DFT results

r2SCAN+rVV10 gives monoclinic Cu₂CdSnSe₂S₂ (#5) a volume per atom of 22 Å³ per atom.

r2SCAN+rVV10 gives tetragonal ZrAu (#123) a volume per atom of 19 Å³ per atom.

r2SCAN+rVV10 gives Y3Cu4Sn4 (Immm) a volume per atom of 20 Å³ per atom.

DFT-r2SCAN gives tetragonal Cs₂TeO₂F₄ (#139) a volume per atom of 22 Å³ per atom.

As measured, Pd2MnSb (Fm-3m) has a volume of 16.48 Å³/atom (diffraction). DFT-r2SCAN gives Heusler Pd₂MnSb a volume per atom of 17 Å³ per atom.

r2SCAN+rVV10 gives rhombohedral YBiTe₃ (#166) a volume per atom of 35 Å³ per atom.

r2SCAN+rVV10 gives rhombohedral Cs₂Pt₂Cd (#166) a volume per atom of 42 Å³ per atom.

Measurements on Lu2CoGa3 (P63/mmc) find a volume of 18.46 Å³/atom (diffraction). DFT-r2SCAN predicts that trigonal Lu₂CoGa₃ (#164) has a volume per atom of 18 Å³ per atom.

DFT-r2SCAN predicts that hexagonal BaMg₂Au₃ (#191) has a volume per atom of 23 Å³ per atom.

In the lab, SrBi2Nb2O9 (Cmc21) shows a volume of 13.53 Å³/atom (diffraction). DFT-r2SCAN predicts that orthorhombic strontium bismuth niobate has a volume per atom of 14 Å³ per atom.

HSEsol predicts that Ag8Ga7SbTe8S8 (P1) has a volume per atom of 25 Å³ per atom.

DFT-r2SCAN predicts that rhombohedral La₃RhO₆ (#148) has a volume per atom of 15 Å³ per atom.

When CuInO2 (R-3m) is measured, the volume is 13.60 Å³/atom (diffraction). DFT-r2SCAN gives 3R-copper indium oxide a volume per atom of 14 Å³ per atom.

In the lab, VO2 (P42/mnm) shows a volume of 9.77 Å³/atom (diffraction). DFT-r2SCAN predicts that rutile vanadium dioxide (#136) has a volume per atom of 10 Å³ per atom.

DFT-r2SCAN predicts that Mn16Rh15AgSi16 (Cm) has a volume per atom of 14 Å³ per atom.

Measurements on La3Ni2O7 (Cmcm) find a volume of 12.56 Å³/atom (diffraction). DFT-r2SCAN predicts that La327-2222 (#63) has a volume per atom of 13 Å³ per atom.

r2SCAN+rVV10 gives monoclinic Li₂Pb₂S₃ (#12) a volume per atom of 22 Å³ per atom.

In the lab, NaTa3O8 (Ibam) shows a volume of 11.05 Å³/atom (diffraction). DFT-r2SCAN predicts that monoclinic NaTa₃O₈ (#14) has a volume per atom of 12 Å³ per atom.

DFT-r2SCAN predicts that hexagonal ordered Hf₀.₅Ti₀.₅Pd₃ (#194) has a volume per atom of 15 Å³ per atom.

r2SCAN+rVV10 gives Sr2AuP (P21/m) a volume per atom of 27 Å³ per atom.

HSE06+D3 gives Ba2TaN3 (C2/c) a volume per atom of 19 Å³ per atom.

HSEsol predicts that Sr3Ga2As4 (C2/c) has a volume per atom of 26 Å³ per atom.

r2SCAN+rVV10 gives In4Se3S2 (C2/m) a volume per atom of 24 Å³ per atom.

DFT-r2SCAN gives FeSi-type RuSi (P213) a volume per atom of 13 Å³ per atom.

DFT-r2SCAN gives Sr7MgTa32O88 (P312) a volume per atom of 13 Å³ per atom.

DFT-r2SCAN predicts that Zr3CoP2 (Pnma) has a volume per atom of 17 Å³ per atom.

DFT-r2SCAN predicts that rhombohedral Li₃Ni₂In₃ (#160) has a volume per atom of 15 Å³ per atom.

DFT-r2SCAN predicts that hexagonal LuNiP (#194) has a volume per atom of 16 Å³ per atom.

Experimentally, Sc2O2S (P63/mmc) has a volume of 13.43 Å³/atom (diffraction). r2SCAN+D4 predicts that hexagonal scandium oxysulfide (#194) has a volume per atom of 13 Å³ per atom.

DFT-HSE06 predicts that triclinic LiScB₂O₅ (#2) has a volume per atom of 10 Å³ per atom.

r2SCAN+rVV10 gives monoclinic VS₃ (#11) a volume per atom of 18 Å³ per atom.

DFT-r2SCAN predicts that monoclinic BaSrSiS₄ (#11) has a volume per atom of 26 Å³ per atom.